Calculated properties

When AgTe2Se (I4/mmm) (-3% uniaxial strain along [001]) is calculated with SevenNet-l3i5 (machine-learned potential), the atomic volume is 26 A^3/atom.
When ZnGa6SiN8 (Pm) is calculated with GFN1-xTB (tight binding), the atomic volume is 13 A^3/atom.
Experiment gives SrSe (Fm-3m) a volume of 30.23 Å³/atom (diffraction). We ran SevenNet-0 (machine-learned potential) on B1 strontium selenide and found that its atomic volume is 31 A^3/atom.
When AgAuPb4 (I422) is calculated with DFT-PBEsol, the atomic volume is 25 A^3/atom.
We ran PET-OMat-S (machine-learned potential) on TiWAl4 (F222) and found that its atomic volume is 16 A^3/atom.
When AuCu5I6 (P3m1) is calculated with DFT (LDA), the atomic volume is 27 A^3/atom.
We ran DFT-PBE on NaCeO2 (I41/amd) and found that its atomic volume is 16 A^3/atom.
When InGa3Al2As6 (Cm) is calculated with DFT-PBE, the atomic volume is 25 A^3/atom.
We ran DFT-PBEsol on NiCu8Sb3 (I-4m2) (+1% uniaxial strain along [001]) and found that its atomic volume is 14 A^3/atom.
As measured, unstrained Si2N2O (Cmc21) has a volume of 11.76 Å³/atom (diffraction). When sinoite (disilicon dinitride oxide) (uniaxially strained by -1% along [100]) is calculated with PET-OMat-S (machine-learned potential), the atomic volume is 12 A^3/atom.
As measured, unstrained Pt3Ga (P4/mbm) has a volume of 14.76 Å³/atom (diffraction). We ran PET-OMat-S (machine-learned potential) on L12 Pt3Ga (Pm-3m) (uniaxially strained by -1.5% along [111]) and found that its atomic volume is 15 A^3/atom.
We ran DFT (LDA) on Pb3SeTe2 (P-3m1) and found that its atomic volume is 31 A^3/atom.
When K2Sn2AsSb (P3m1) (uniaxially strained by +2% along [1-100]) is calculated with PET-OMAD-S+D3(BJ) (machine-learned potential), the atomic volume is 31 A^3/atom.
When Re2Cr (P-3m1) (+1.2% biaxial strain parallel to (10-10)) is calculated with DFT-PBE, the atomic volume is 14 A^3/atom.
When MnCo (R-3m) (uniaxially strained by -1% along [11-20]) is calculated with MACE-MPA-0 (machine-learned potential), the atomic volume is 11 A^3/atom.
We ran CHGNet 0.3.0 (machine-learned potential) on Sc3AlN4 (R-3m) and found that its atomic volume is 11 A^3/atom.
We ran PET-OMat-S (machine-learned potential) on LiMnF3 (R-3) (-0.5% biaxial strain parallel to (11-20)) and found that its atomic volume is 12 A^3/atom.
We ran DFT (r2SCAN) on Ti2Ta3Nb3C4 (P3m1) (uniaxially strained by -1% along [0001]) and found that its atomic volume is 14 A^3/atom.
We ran DFT (r2SCAN) on SrAl2HfO6 (P4/mmm) and found that its atomic volume is 10 A^3/atom.
When Zr2N (P42/mnm) (-4.5% biaxial strain parallel to (001)) is calculated with DFT-PBEsol, the atomic volume is 15 A^3/atom.
When perovskite CaPdH3 is calculated with DFT-PBE, the atomic volume is 10 A^3/atom.
We ran DFT (r2SCAN) on delafossite LuAgO2 (R-3m) and found that its atomic volume is 16 A^3/atom.
Measurements on Rh (Fm-3m) find a volume of 13.75 Å³/atom (diffraction). We ran GFN1-xTB (tight binding) on hcp rhodium (P63/mmc) and found that its atomic volume is 14 A^3/atom.
We ran optB88-vdW on IrSi2 (Fm-3m) (uniaxially strained by +2.4% along [001]) and found that its atomic volume is 16 A^3/atom.